According to PBE+D3(BJ), Ge4S5Se3 (P3m1) has an energy of formation of -0.3 eV per atom.
At the PBE+D3(BJ) level, WPtS4 (No. 10) shows an energy of formation of -0.4 eV per atom.
When CdSiAs2 (I-42d) is measured, the formation enthalpy is -74.5 kJ/mol. At the DFT-PBEsol level, cadmium silicon diarsenide (No. 160) shows an energy of formation of 0.1 eV per atom.
According to rev-vdW-DF2, Sn2SSe (P21/c) has an energy of formation of -0.5 eV per atom.
According to SevenNet-l3i5 (machine-learned potential), Ca2SeSO2 (No. 160) has an energy of formation of -1.6 eV per atom.
According to DFT-PBEsol, Sc6VTe2 (P-62m) has an energy of formation of -0.6 eV per atom.
At the DFT-PBEsol level, LaCrGe3 (P63/mmc) (spins ferromagnetic) (remark: doubtful: it includes the strain energy of another functional's geometry) shows an energy of formation of -0.5 eV per atom.
According to DFT-PBEsol, BaSrHf2O6 (P4/mmm) (remark: doubtful: it includes the strain energy of another functional's geometry) has an energy of formation of -3.5 eV per atom.
At the DFT-PBE level, HfNbN2 (No. 40) shows an energy of formation of -1.3 eV per atom.
According to RPBE, Sn2MgO3 (No. 35) (remark: doubtful: it relaxed to a cell whose proportions differ from the given one's by over 8%) has an energy of formation of -1.5 eV per atom.
According to DFT (LDA), chromium aluminium carbide MAX phase (No. 194) (remark: doubtful: it includes the strain energy of another functional's geometry) has an energy of formation of -0.2 eV per atom.
At the MACE-MPA-0 (machine-learned potential) level, HgZn3Se2Te2 (No. 6) shows an energy of formation of -0.5 eV per atom.
At the DFT (LDA) level, Hf2Si6C5Ge3 (P3m1) (remark: doubtful: it includes the strain energy of another functional's geometry) shows an energy of formation of 0.0 eV per atom.
Measurements on CuSO4 (orthorhombic, Pnma) find a formation enthalpy of -769.9 kJ/mol (298 K). At the DFT-PBE level, cupric sulfate (No. 216) shows an energy of formation of -0.9 eV per atom.
At the DFT-r2SCAN level, Cd3HgSTe3 (No. 6) shows an energy of formation of -0.5 eV per atom.
At the LAK level, CuAuSn8 (C222) shows an energy of formation of 0.2 eV per atom.
At the DFT-PBEsol level, HfMoN2 (No. 164) (remark: doubtful: it includes the strain energy of another functional's geometry) shows an energy of formation of -1.0 eV per atom.
At the DFT (LDA) level, IrRuGeSi (No. 31) (remark: doubtful: it includes the strain energy of another functional's geometry) shows an energy of formation of -0.5 eV per atom.
According to AM05, Li6CSe (P-6m2) has an energy of formation of -0.2 eV per atom.
At the DFT-PBEsol level, Ta5NbC3N3 (No. 44) shows an energy of formation of -0.8 eV per atom.
According to PET-MAD-S 1.6 (machine-learned potential), HfSi4C5 (No. 160) has an energy of formation of -0.2 eV per atom.
At the DFT-r2SCAN level, Hf2GeSiO8 (No. 82) shows an energy of formation of -3.2 eV per atom.
According to DFT-PBEsol, lanthanum lutetium oxide (No. 156) has an energy of formation of -3.5 eV per atom.
According to vdW-DF-C09, molybdenum diarsenide (No. 139) has an energy of formation of 0.0 eV per atom.
At the DFT-PBEsol level, La2YLuO6 (No. 6) (remark: doubtful: it includes the strain energy of another functional's geometry) shows an energy of formation of -3.5 eV per atom.
According to DFT-r2SCAN, NiAuSn8 (No. 21) has an energy of formation of 0.0 eV per atom.
According to AM05, SrCaW2Se6 (No. 123) (remark: doubtful: it includes the strain energy of another functional's geometry) has an energy of formation of -0.5 eV per atom.
In the lab, LiMnO2 (Pmmn) shows a formation enthalpy of -839.4 kJ/mol (powder, 300 K). According to DFT-PBEsol, lithium manganese dioxide (No. 160) (remark: not the ground state; doubtful: it includes the strain energy of another functional's geometry) has an energy of formation of -1.8 eV per atom.
According to DFT (LDA), WMoS4 (No. 187) (remark: doubtful: it includes the strain energy of another functional's geometry) has an energy of formation of -1.1 eV per atom.
According to DFT-PBE, Tm2Hf2V4Si7 (No. 139) has an energy of formation of -0.6 eV per atom.
At the PW91 level, HgCd2S2Se (No. 44) shows an energy of formation of -0.6 eV per atom.
According to DFT-r2SCAN, LaScGe (No. 139) has an energy of formation of -0.8 eV per atom.